First-principles data

In the lab, unstrained TiCu (P4/nmm) shows a volume of 14.22 Å³/atom (diffraction). At the PET-OMat-S (machine-learned potential) level, B11 TiCu ((110)-plane biaxial strain: -0.75%) shows a volume per atom of 14.2 Å3/atom.
In the lab, unstrained IrSb3 (Im-3) shows a volume of 24.73 Å³/atom (diffraction). According to SevenNet-0 (machine-learned potential), IrSb3 (space group Im-3) (-2.4% uniaxial strain along [111]) has a volume per atom of 25.8 Å3/atom.
According to LAK, tetragonal ordered GaP0.5Sb0.5 (space group P-4m2, #115) has a volume per atom of 25.5 Å3/atom.
According to MACE-MPA-0 (machine-learned potential), monoclinic ordered Hf0.25Zr0.25Ti0.5O2 (space group Pm, #6) has a volume per atom of 11.2 Å3/atom.
As measured, unstrained NdS (Fm-3m) has a volume of 22.92 Å³/atom (diffraction). At the CHGNet 0.3.0 (machine-learned potential) level, rock-salt NdS (-1.2% axial strain in the [001] direction) shows a volume per atom of 23.6 Å3/atom.
When NiCl2 (R-3m) is measured, the volume is 20.31 Å³/atom (diffraction). According to r2SCAN+rVV10, CdCl2-type NiCl2 (space group R-3m) has a volume per atom of 19.5 Å3/atom.
At the SevenNet-0 (machine-learned potential) level, orthorhombic ordered Hf0.5Ti0.5O2 (space group Pmc21, #26) (remark: doubtful) shows a volume per atom of 19.1 Å3/atom.
According to PET-OMat-S (machine-learned potential), Hg2STe (space group P3m1) has a volume per atom of 31.8 Å3/atom.